First-principles data

Q: What does optPBE-vdW give for SrPb₅Se₆ in #12?
A: The atomic volume is 30.7 Å3/atom.

Q: What does DFT (r2SCAN) give for HgCuSe2 in P3m1?
A: The atomic volume is 24.3 Å3/atom.

Q: What does DFT (r2SCAN) give for Ti₄CoNi₇ in #10?
A: The atomic volume is 12.2 Å3/atom.

When MoO3 (Pnma) is measured, the volume is 12.69 Å³/atom (diffraction).
Task: estimate the DFT (PBEsol) result for MoO₃ in #9.
Answer: atomic volume 13.9 Å3/atom

Task: estimate the DFT (PBEsol) result for TaNbNi in #129.
Answer: atomic volume 15.2 Å3/atom

Q: What does DFT (PBEsol) give for BaCo₂SbAs in #107?
A: The atomic volume is 20.4 Å3/atom.

Q: What does r²SCAN+rVV10 give for Cd₃Hg₃Se₂Te₃S in #8?
A: The atomic volume is 30.9 Å3/atom.

Q: What does DFT (r2SCAN) give for CaZn₂GaAl in #44?
A: The atomic volume is 18.8 Å3/atom.

Task: estimate the hybrid DFT (HSE06) result for CsKZnSiTe₄ in #23.
Answer: atomic volume 35.5 Å3/atom

Task: estimate the DFT (r2SCAN) result for SnGe₇C₄ in #5.
Answer: atomic volume 15.8 Å3/atom

Q: What does DFT (r2SCAN) give for Be2Zn3CdSe2Te4 in C2?
A: The atomic volume is 25.5 Å3/atom.

Task: estimate the hybrid DFT (HSE06) result for Ti₂ZnGa in #139.
Answer: atomic volume 15.4 Å3/atom

Q: What does DFT (r2SCAN) give for ScInSnAl in #2?
A: The atomic volume is 21.3 Å3/atom.

Task: estimate the PET-MAD-S 1.6 (machine-learned potential) result for Mo4AlSiN2 in P-6m2.
Answer: atomic volume 12.4 Å3/atom

Task: estimate the HSE12s result for Ba₄Mg₂PtAuSn₄ in #44.
Answer: atomic volume 33.4 Å3/atom

Q: What does N12 give for CdZn₂In₂O₆ in #160 (10 GPa)?
A: The atomic volume is 12.6 Å3/atom.

Q: What does MACE-MPA-0+D3(BJ) (machine-learned potential) give for Cs₄Sr₄AsPBi₂ in #107?
A: The atomic volume is 42.6 Å3/atom.

Q: What does BEEF-vdW give for AgZr₆Al in #123?
A: The atomic volume is 21.4 Å3/atom.

Task: estimate the PET-OMAD-S (machine-learned potential) result for Al3Ga2PAs4 in Imm2.
Answer: atomic volume 22.3 Å3/atom

Q: What does PET-MAD-S 1.6 (machine-learned potential) give for AuGaSe₂ in #122?
A: The atomic volume is 24.3 Å3/atom.

Q: What does DFT (r2SCAN) give for Ti₂Pt₂TlSb in #122?
A: The atomic volume is 20.1 Å3/atom.

Task: estimate the hybrid DFT (HSE06) result for Rb₃KCu₄O₄ in #44.
Answer: atomic volume 23.8 Å3/atom

Task: estimate the DFT (LDA) result for Hf₅TiS₆ in #189.
Answer: atomic volume 16.0 Å3/atom

Experimentally, unstrained AgAlSe2 (I-42d) has a volume of 23.83 Å³/atom (diffraction).
Task: estimate the DFT (r2SCAN) result for AgAlSe₂ in #156 ([11̄00] axis strained uniaxially by +1%).
Answer: atomic volume 21.5 Å3/atom